DFT (PBE) predicts that haydeeite (Cu3Mg(OH)6Cl2) has a lattice constant a of 6.325 Å and a cell parameter along the c axis of 5.840 Å. Experimentally, Cu3Mg(OH)6Cl2 (P-3m1) has a = 6.273, c = 5.747 Å (293 K, diffraction).
BLYP gives bismuthinite (bismuth trisulfide) (remark: it relaxed far from the starting structure) a top Γ-point phonon frequency ν_max with the long-range dipole-dipole (LO-TO) correction of 285 cm^-1.
r2SCAN+rVV10 predicts that cubic barium tin oxide (Pm-3m, no. 221) has a C33 of 304 GPa, a C44 of 106 GPa and a C66 of 106 GPa.
BEEF-vdW gives YAG (Y3Al5O12) (Ia-3d) a C33 of 301 GPa, a C44 of 107 GPa and a C66 of 107 GPa. Experimentally, it has a C44 of 115.1 GPa (garnet, single crystal, 300 K).
HSE06, corrected for spin-orbit coupling predicts that defect chalcopyrite HgIn2Te4 has a theoretical direct gap Eg^dir of 1.00 eV. Measurements on it find a band gap of 0.86 eV (defect chalcopyrite (uncertain), 298 K).
DFT-LDA gives calcite-type ferric borate an atomic volume of 7.5 Å3/atom. Measurements on it find a volume of 8.95 Å³/atom (diffraction).
r2SCAN0 predicts that filled skutterudite CeRu4Sb12 has a lattice constant a of 9.243 Å. Experiment gives it a = 9.272 Å.
DFT-LDA predicts that rock-salt potassium bromide has a lattice constant a of 6.373 Å. Measurements on it find a = 6.585 Å (diffraction).
vdW-DF-cx predicts that terbium mononitride (TbN) (Fm-3m, no. 225) has a lattice constant a of 4.900 Å. In the lab, it shows a = 4.936 Å (NaCl type).
DFT (PBEsol) predicts that kesterite CZGS has a formation energy per atom of -0.48 eV/atom.
optB88-vdW gives aluminum trichloride (AlCl3) (C2/m, no. 12) a lattice constant a of 5.960 Å, a lattice constant b of 10.315 Å, a cell parameter along the c axis of 6.118 Å and a β of 108.55 degrees. Experiment gives AlCl3 (C2/m) a = 5.914, b = 10.234, c = 6.148 Å (diffraction structure refinement, on the paper's own axes).
B3LYP predicts that rutile MgF2 (P42/mnm) has a theoretical direct gap Eg^dir of 9.56 eV. Measurements on it find a band gap of 12.4 eV (reflectance).
DFT (PBEsol) predicts that the Ho-Ir compound HoIr2 (Fd-3m, no. 227) has a lattice constant a of 7.467 Å. In experiments on it, a = 7.503 Å (diffraction).
HSE06 hybrid DFT gives NaYbP2S6 (P-1, no. 2) (at the r2SCAN geometry) a theoretical bandgap of 1.41 eV.
r2SCANh gives hexagonal LaBr3 (P63/m) a lattice constant a of 8.069 Å and a cell parameter along the c axis of 4.508 Å. In experiments on it, a = 7.971, c = 4.522 Å.
DFT (PBE) predicts that EuAuSb (europium gold antimonide) (P63/mmc, no. 194) has an atomic volume of 27.1 Å3/atom. Measurements on EuAuSb (P63/mmc) find a volume of 26.70 Å³/atom (diffraction).